Compound & Symmetry & Case & Theory & Result & measured \\
\hline
TlRh$_2$CaGe & I4mm & at 5 GPa & r²SCAN & lattice constant a 4.179 Å; lattice constant c 10.98 Å; density 9.054 g/cm³; mean distance to the nearest neighbour 2.594 Å; mean distance from the Ge site to its 4 nearest neighbours 2.374 Å & - \\
4H-zinc sulphide & - & -1% uniaxial strain along [0001] & HSE & lattice constant a 3.846 Å; lattice constant c 12.44 Å; density 4.060 g/cm³; mean distance to the nearest neighbour 2.345 Å; shortest distance from Zn to its first shell of neighbours 2.343 Å; longest distance from Zn to its first shell of neighbours 2.350 Å & unstrained ZnS (4H, P63mc): a = 3.82, c = 12.48 Å; unstrained ZnS (phase not stated): density 4.04 g/cm³ \\
SnSi5 & C2/m & - & r²SCAN & lattice constant a 17.41 Å; lattice constant b 3.971 Å; lattice constant c 7.951 Å; density 3.216 g/cm³; mean distance to the nearest neighbour 2.388 Å; β of the conventional cell 103.2 ° & - \\
rock-salt AlP & Fm-3m & - & r²SCAN & lattice constant a 5.047 Å; density 2.994 g/cm³; mean distance to the nearest neighbour 2.524 Å & AlP (F-43m): density 2.38 g/cm³ (298 K) \\
GaIn$_5$P$_4$Sb$_2$ & C222 & - & r²SCAN & lattice constant a 6.042 Å; lattice constant b 18.13 Å; lattice constant c 6.043 Å; density 5.073 g/cm³; mean distance to the nearest neighbour 2.548 Å; mean distance from P to its 4 nearest neighbours 2.548 Å & - \\
Co$_3$LaB$_2$ & P6/mmm & - & GGA-PBEsol & lattice constant a 5.090 Å; lattice constant c 2.960 Å; density 8.434 g/cm³; mean distance to the nearest neighbour 2.228 Å; mean distance from La to its 20 nearest neighbours 2.944 Å & - \\
Ga$_5$MgO$_8$ & F$\bar{4}$3m & - & r²SCAN & lattice constant a 8.416 Å; density 5.582 g/cm³; mean distance to the nearest neighbour 1.990 Å; mean distance from Ga to its 4 nearest neighbours 2.000 Å & - \\
Al2ZrO5 & Cmcm & - & r²SCAN & lattice constant a 3.633 Å; lattice constant b 9.535 Å; lattice constant c 10.30 Å; density 4.193 g/cm³; mean distance to the nearest neighbour 1.883 Å; shortest distance from O to its first shell of neighbours 1.816 Å & - \\
CsRbH2S2 & Pm & -0.75% biaxial strain in the (100) plane & HSE & lattice constant a 4.820 Å; lattice constant b 5.264 Å; lattice constant c 7.108 Å; density 2.667 g/cm³; mean distance to the nearest neighbour 1.947 Å; shortest distance from H to its first shell of neighbours 1.343 Å & - \\
PtNiTa$_6$ & Pm$\bar{3}$ & - & r²SCAN & lattice constant a 5.117 Å; density 16.60 g/cm³; mean distance to the nearest neighbour 2.625 Å & - \\
CaMg6Y & P-6m2 & - & r²SCAN & lattice constant a 6.774 Å; lattice constant c 5.215 Å; density 2.202 g/cm³; mean distance to the nearest neighbour 3.233 Å & - \\
Mg$_6$Ni$_3$RhCo$_2$ & Immm & +1% biaxial strain in the (001) plane & r²SCAN & lattice constant a 4.307 Å; lattice constant b 6.093 Å; lattice constant c 12.72 Å; density 5.398 g/cm³; mean distance to the nearest neighbour 2.598 Å; shortest distance from Mg to its first shell of neighbours 2.587 Å & - \\
palladium monogermanide & P2$_1$3 & at 5 GPa & r²SCAN & lattice constant a 4.951 Å; density 9.800 g/cm³; mean distance to the nearest neighbour 2.621 Å; shortest distance from Pd to its first shell of neighbours 2.621 Å; longest distance from Pd to its first shell of neighbours 3.062 Å; change in volume -3.428 % & - \\
D019 Ir$_3$Mo & - & -0.75% biaxial strain in the (0001) plane & r²SCAN & lattice constant a 5.462 Å; lattice constant c 4.407 Å; density 19.62 g/cm³; mean distance to the nearest neighbour 2.709 Å; shortest distance from Ir to its first shell of neighbours 2.708 Å; longest distance from Ir to its first shell of neighbours 2.737 Å & unstrained Ir3Mo (P63/mmc): a = 5.487, c = 4.385 Å (diffraction) \\
ZnMg$_2$O$_3$ & I4/mmm & at 4 GPa & r²SCAN & lattice constant a 2.968 Å; lattice constant c 12.57 Å; density 4.859 g/cm³; mean distance to the nearest neighbour 2.085 Å; shortest distance from Mg to its first shell of neighbours 2.082 Å; longest distance from Mg to its first shell of neighbours 2.099 Å & - \\
VTi$_2$Si$_3$ & Amm2 & at 8 GPa & r²SCAN & lattice constant a 3.522 Å; lattice constant b 3.691 Å; lattice constant c 12.20 Å; density 4.836 g/cm³; mean distance to the nearest neighbour 2.554 Å; shortest distance from Ti to its first shell of neighbours 2.551 Å & - \\
Ga$_5$In$_3$P$_2$As$_6$ & R3m & - & r²SCAN & lattice constant a 4.084 Å; lattice constant c 80.46 Å; density 5.164 g/cm³; mean distance to the nearest neighbour 2.471 Å; shortest distance from In to its first shell of neighbours 2.555 Å; longest distance from In to its first shell of neighbours 2.638 Å & - \\
TaNb$_3$AsBi$_3$ & Pmm2 & +1.2% uniaxial strain along [010] & r²SCAN & lattice constant a 3.671 Å; lattice constant b 3.769 Å; lattice constant c 12.55 Å; density 11.10 g/cm³; mean distance to the nearest neighbour 2.784 Å; shortest distance from Ta to its first shell of neighbours 2.845 Å & - \\
stannite-type HgCu$_2$GeS$_4$ & - & -1% biaxial strain in the (110) plane & r²SCAN & lattice constant a 5.502 Å; lattice constant c 10.39 Å; density 5.582 g/cm³; mean distance to the nearest neighbour 2.296 Å; shortest distance from Hg to its first shell of neighbours 2.557 Å; longest distance from Hg to its first shell of neighbours 2.562 Å & unstrained HgCu2GeS4 (I-42m): a = 5.487, c = 10.542 Å (diffraction); unstrained HgCu2GeS4 (tetragonal, low-temperature modification, I-42m): density 5.5339 g/cm³ (X-ray density) \\
BiSc$_2$AgSe$_2$ & I$\bar{4}$m2 & - & r²SCAN & lattice constant a 4.483 Å; lattice constant c 18.22 Å; density 5.121 g/cm³; mean distance to the nearest neighbour 2.650 Å; mean distance from Bi to its 4 nearest neighbours 2.881 Å & - \\
Mg4ZnO5 & R-3m & at 6 GPa & r²SCAN & lattice constant a 2.947 Å; lattice constant c 36.07 Å; density 4.453 g/cm³; mean distance to the nearest neighbour 2.077 Å; shortest distance from O to its first shell of neighbours 2.065 Å; longest distance from O to its first shell of neighbours 2.114 Å & - \\
BiYRb$_2$S$_4$ & P2/m & at 4 GPa & HSE & lattice constant a 6.981 Å; lattice constant b 4.000 Å; lattice constant c 7.784 Å; density 4.772 g/cm³; mean distance to the nearest neighbour 2.857 Å; mean distance from the Y site to its 6 nearest neighbours 2.731 Å & - \\
BaMnWO6 & P312 & - & HSE & lattice constant a 5.098 Å; lattice constant c 5.741 Å; density 6.066 g/cm³; mean distance to the nearest neighbour 1.984 Å; shortest distance from Ba to its first shell of neighbours 2.691 Å; longest distance from Ba to its first shell of neighbours 2.691 Å & - \\
Al$_3$InSb$_2$P$_2$ & P3m1 & +1% uniaxial strain along [1-100] & HSE & lattice constant a 4.207 Å; lattice constant c 13.74 Å; density 3.978 g/cm³; mean distance to the nearest neighbour 2.476 Å; shortest distance from Al to its first shell of neighbours 2.373 Å; longest distance from Al to its first shell of neighbours 2.667 Å & - \\